First-principles data

crystal & symmetry & case & theory & volume [Å³ per atom] & experiment \\
\hline
pyrochlore Ir₂O₇Pb₂ & - & biaxial ε_∥ = -1%, (111) plane & DFT (PBEsol) & 12.1 & - \\
NaO₁₃V₈ & P1, triclinic & - & PBE+U & 11.6 & - \\
BaHfO₉Si₃ & P-6c2, hexagonal & - & DFT (r2SCAN) & 14.2 & volume = 14.20 Å³/atom (diffraction) \\
Co₈Cu₂TaTi & R3m, rhombohedral & -3% strain applied along the [0001] axis & EAM (force field) & 12.4 & - \\
MnFeNi6 & P4/mmm & -3.6% biaxial strain in the (001) plane & MEAM (force field) & 10.9 & - \\
Al₃As₂P₃SbTl₃ & P31m, trigonal & pressurized to 8 GPa & PET-MAD-S 1.6 (machine-learned potential) & 23.6 & - \\
BiSbSeTe₂ & Cm, monoclinic & - & PBE+D3(BJ) & 30.7 & - \\
Mg₂O₆SiTi & R3, rhombohedral & pressurized to 9 GPa & r²SCAN+rVV10 & 9.0 & - \\
Cs₂CuF₆ & Fm-3m, cubic & -1% strain applied along the [111] axis & DFT (PBE) & 21.0 & unstrained Cs2CuF6 (Fm-3m): volume = 19.41 Å³/atom (diffraction) \\
zirconium(IV) oxide (ZrO₂) & C2/m, monoclinic & - & rigid-ion Morse (force field) & 15.1 & ZrO2 (P21/c): volume = 11.88 Å³/atom (diffraction) \\
AlB₅P₆ & Amm2, orthorhombic & - & GFN1-xTB (tight binding) & 17.6 & - \\
Cl₁₀CoCs₆Zn & I-42m, tetragonal & pressurized to 4.5 GPa & DFT (PBEsol) & 27.3 & - \\
ordered W₀.₃₇₅Mo₀.₆₂₅N & C2/m, monoclinic & +1% strain applied along the [001] axis & PET-OMat-S (machine-learned potential) & 10.2 & - \\
ordered Hg₀.₅Zn₀.₅S₀.₅Se₀.₅ & P3m1, trigonal & biaxial ε_∥ = -3%, (0001) plane & SevenNet-0 (machine-learned potential) & 24.3 & - \\
zinc-blende aluminium antimonide & - & - & DFT (PBE) & 30.6 & volume = 28.86 Å³/atom (diffraction) \\
hexagonal zinc monosulfide & - & +0.8% strain applied along the [11-20] axis & DFT (PBEsol) & 19.3 & unstrained ZnS (P63mc): volume = 19.81 Å³/atom (diffraction) \\
CaScSi & P4/nmm, tetragonal & - & MACE-MPA-0 (machine-learned potential) & 24.2 & - \\
CuAlTe2 & P3m1 & at 6 GPa & r²SCAN+D3(BJ) & 24.8 & - \\
AlF₅Fe & Immm, orthorhombic & - & PET-OMat-S (machine-learned potential) & 12.3 & volume = 11.71 Å³/atom (diffraction) \\
ordered Sc₀.₅In₀.₅N & C2/m, monoclinic & biaxial ε_∥ = +3%, (001) plane & DFT (PBEsol) & 12.3 & - \\
O₆Si₂Sn & C222, orthorhombic & - & DFT (PBE) & 16.5 & - \\
CaBe2As2 & P-3m1 & +1% uniaxial strain along [0001] & DFT (PBEsol) & 17.5 & - \\
chromium(IV) oxide (CrO₂) & Pbcn, orthorhombic & - & MACE-MPA-0 (machine-learned potential) & 10.0 & CrO2 (P42/mnm): volume = 9.50 Å³/atom (diffraction) \\
CdZnSc4O8 & F-43m & - & PET-OMAD-S+D3(BJ) (machine-learned potential) & 12.1 & - \\